Simulation summary

Within PBE, Re2Co (P63/mmc) is found to have a V/N of 14 Å³/atom.
Within r2SCAN, LiAlH4 (lithium aluminum hydride) (I-4) is found to have a V/N of 15 Å³/atom. Experiment gives LiAlH4 (P21/c) a volume of 11.47 Å³/atom (diffraction).
CeTh2O4Se2 (I4mm) was studied in r2SCAN, where its V/N equals 17 Å³/atom.
Within r2SCAN, Ca(N3)2 (C2/m) is found to have a V/N of 15 Å³/atom.
Within r2SCAN+rVV10, CsSbS2 (C2/c) is found to have a V/N of 36 Å³/atom. In experiments on CsSbS2 (P21/c), the volume is 32.64 Å³/atom (diffraction).
Within r2SCAN, LaMg2Pd (Cmcm) is found to have a V/N of 24 Å³/atom.
ZnSb2O3Cl2 (R32) was studied in r2SCAN+D4, where its V/N equals 19 Å³/atom. In experiments on ZnSb2O3Cl2 (Pnma), the volume is 19.29 Å³/atom (298 K, diffraction).
Within r2SCAN, ThPt2Ge2 (P4/nmm) is found to have a V/N of 19 Å³/atom.
Within r2SCAN+rVV10, Ge2ClF3 (C222_1) is found to have a V/N of 19 Å³/atom.
RbLiPb2Te3 (R3m) was studied in r2SCAN, where its V/N equals 35 Å³/atom.
CaZn (Cmcm) was studied in r2SCAN, where its V/N equals 26 Å³/atom.
Within r2SCAN+rVV10, Cu3NbSe2S2 (Cmm2) is found to have a V/N of 21 Å³/atom.
Within r2SCAN+D4, Te6O11Cl2 (P2_1) is found to have a V/N of 17 Å³/atom. When Te6O11Cl2 (P21/m) is measured, the volume is 16.12 Å³/atom (diffraction).
ScVC2 (P-6m2) was studied in r2SCAN, where its V/N equals 11 Å³/atom.
Within r2SCAN, YSn3As4 (R-3m) is found to have a V/N of 24 Å³/atom.
Within vdW-DF-cx, rock salt tin monosulfide is found to have a V/N of 24 Å³/atom. Experimentally, it has a volume of 24.39 Å³/atom (diffraction).
SrHg3 (P4/mbm) was studied in r2SCAN+rVV10, where its V/N equals 27 Å³/atom.
Within r2SCAN+U, rock salt cobalt(II) oxide (Fm-3m) is found to have a V/N of 10 Å³/atom. In the lab, it shows a volume of 9.71 Å³/atom (diffraction).
Nb3Mo4Pd (Im-3m) was studied in rev-vdW-DF2, where its V/N equals 16 Å³/atom.
Tl2Te (thallium(I) telluride) (P6_3/mmc) was studied in r2SCAN+rVV10, where its V/N equals 36 Å³/atom. When Tl2Te (C2/c) is measured, the volume is 32.68 Å³/atom (293 K, diffraction).
PdGeS (R3) was studied in r2SCAN, where its V/N equals 17 Å³/atom.
CsCuSe (Cmcm) was studied in r2SCAN, where its V/N equals 35 Å³/atom.
Within r2SCAN+rVV10, Hf4Al11Si (Pmmm) is found to have a V/N of 17 Å³/atom.
Within r2SCAN+rVV10, SnOF2 (C2/c) is found to have a V/N of 13 Å³/atom.
Within r2SCAN, Sr6ZnH12Br2 (P-3) is found to have a V/N of 15 Å³/atom.
Within r2SCAN, Na6OS2 (R-3) is found to have a V/N of 21 Å³/atom.
Within r2SCAN+D4, SbSeBr (antimony selenobromide) (Pnma) is found to have a V/N of 29 Å³/atom.
Within r2SCAN, Ag6S5 (P1) is found to have a V/N of 27 Å³/atom.
CuZn2InSe4 (I-4) was studied in r2SCAN, where its V/N equals 24 Å³/atom.
GaIBr4Cl4 (C2) was studied in rev-vdW-DF2, where its V/N equals 32 Å³/atom.
Within r2SCAN+rVV10, Th2NbN3 (Immm) is found to have a V/N of 15 Å³/atom.
Within r2SCAN+rVV10, NbS2Br2 (C2/m) is found to have a V/N of 24 Å³/atom.